Simulation summary

- Ba3SrGe2S8 (#6): PET-OMat-S (machine-learned potential) lowest zone-center optical phonon frequency (negative if imaginary) -35.04 cm⁻¹
- double perovskite LiLa2NbO6: WC conduction-band effective mass 1.98 m_e
- Ag5Pd (R32): HSE (remark: without LO-TO splitting) ω_max(Γ) 168 cm⁻¹
- FrKBrCl (#10): r²SCAN+D3(BJ) conduction-band effective mass 0.38 m_e
- litharge (PbO), +0.8% uniaxial strain along [100]: HSE theoretical E_gap 1.91 eV; vs measured: unstrained PbO (P4/nmm): band gap 1.94 eV (300 K, optical absorption)
- Cs2KMoI6 (Fm-3m): r²SCAN mean atomic volume 46.3 A^3/atom
- In4P2BiSb (#156): SOGGA (remark: without LO-TO splitting) ω_max(Γ) 309 cm⁻¹
- Li2HgSiS2Se2 (#5): PBEsol+D3(BJ) (remark: doubtful: it includes the strain energy of another functional's geometry) E_f -0.82 eV per atom
- rocksalt SrO, +1.6% biaxial strain in the (001) plane, other dimensions held: DFT-LDA (remark: without LO-TO splitting) ω_max(Γ) 226 cm⁻¹; vs measured: unstrained SrO (Fm-3m): highest zone-centre phonon 227 cm⁻¹ (infrared dielectric response)
- Al3PNSb (#156): HSE (remark: without LO-TO splitting) ω_max(Γ) 738 cm⁻¹
- ScPtPdIn (#216), -1.2% biaxial strain in the (111) plane: mBEEF electronic density of states near the Fermi level (within about 0.2 eV) 0.436 states/eV per atom, Fermi velocity averaged over the Fermi surface 7.176 10⁵ m/s, strain energy per atom 4.305 meV per atom, average in-plane stress (tensile positive) -3.155 GPa
- ordered Sn0.25Si0.75 (#166), +1.5% biaxial strain in the (0001) plane: CHGNet 0.3.0 (machine-learned potential) (remark: without LO-TO splitting) ω_max(Γ) 357 cm⁻¹
- Re4S4Te3Se (R3m), +0.5% biaxial strain in the (0001) plane: r²SCAN lowest zone-center optical phonon frequency (negative if imaginary) 93.18 cm⁻¹
- FrRb2Ag3Sb2 (R-3m): GGA-PBEsol single-crystal elastic constant C13 14.10 GPa, single-crystal elastic constant C33 34.15 GPa, single-crystal elastic constant C44 13.02 GPa, ν (Hill average) 0.281, v_L (polycrystal) 2.378 km/s, transverse acoustic velocity v_T in polycrystalline form 1.313 km/s
- Cd2Be4S5Se (#160): r²SCAN E_f -0.94 eV per atom
- BaSr2Sc3Sn3H3 (#155): GGA-PBEsol incompressibility 48 GPa
- Mg2SiO4 (#36), at 20 GPa: r²SCAN (remark: without LO-TO splitting) ω_max(Γ) 976 cm⁻¹; vs measured: Mg2SiO4 (spinel, Fd-3m) at ambient pressure: highest zone-centre phonon 837 cm⁻¹ (powder, micro-Raman)
- B2 VRu, +1.5% biaxial strain in the (110) plane: HSE theoretical E_gap 0.00 eV; vs measured: unstrained VRu (CsCl type, Pm-3m): band gap 0 eV (a metal, no gap)
- CdMnSe2 (#25): AK13 (remark: not the ground state) harmonic mean of the directional hole effective masses 0.427 m_e, maximum spin magnetic moment on a single atom 4.549 Bohr magnetons
- Ca2MgCd3Sb4 (#8): PET-OMAD-S (machine-learned potential) arithmetic mean of the Voigt and Reuss shear moduli 21.74 GPa, Young's modulus (Voigt–Reuss–Hill average) 55.82 GPa, highest Γ-point phonon frequency of the simulation cell 234.2 cm⁻¹, alloy formation enthalpy from the P-3m1 parent compounds CaMg2Sb2 and CaCd2Sb2 -4.505 meV per atom, ν (Hill average) 0.284, v_L (polycrystal) 3.599 km/s
- HfIr2 (#65): HISS mean atomic volume 15.7 A^3/atom
- CdHg2MgTe4 (#82): GGA-PBEsol single-crystal elastic constant C13 34.79 GPa, single-crystal elastic constant C33 51.01 GPa, single-crystal elastic constant C44 18.91 GPa, ν (Hill average) 0.350, v_L (polycrystal) 3.009 km/s, transverse acoustic velocity v_T in polycrystalline form 1.443 km/s
- cotunnite-type SrH2: HSE theoretical E_gap 4.17 eV
- Ba2SrCa7Cd2 (#107): PET-OMat-S (machine-learned potential) single-crystal elastic constant C44 12.22 GPa, ν (Hill average) 0.266, v_L (polycrystal) 3.106 km/s, transverse acoustic velocity v_T in polycrystalline form 1.755 km/s, θ_D from the mean sound velocity 167.2 K
- half-Heusler HfPtPb: GGA-PBEsol E_f -0.68 eV per atom
- TiAuSi2 (#123), on the lattice of TiAuAl2: DFT-LDA electronic density of states near the Fermi level (within about 0.2 eV) 0.582 states/eV per atom, Fermi velocity averaged over the Fermi surface 4.321 10⁵ m/s
- Pd9AlIn2 (#71), +0.8% biaxial strain in the (001) plane: r²SCAN mean atomic volume 15.6 A^3/atom
- CsCl (#194): PET-OMAD-S (machine-learned potential) mean atomic volume 40.7 A^3/atom; vs measured: CsCl (Pm-3m): volume 34.84 Å³/atom (diffraction)
- SrCaSi (#216): PBEsol0 v_L (polycrystal) 5.034 km/s, transverse acoustic velocity v_T in polycrystalline form 2.958 km/s, θ_D from the mean sound velocity 304.4 K
- Ga4BP5 (I-4m2): PET-OMat-S+D3(BJ) (machine-learned potential) lowest zone-center optical phonon frequency (negative if imaginary) 79.15 cm⁻¹
- SrZn2F6 (#162): GGA-PBEsol conduction-band effective mass 0.53 m_e
- TaSn3Se8 (#10): rVV10 E_f -0.40 eV per atom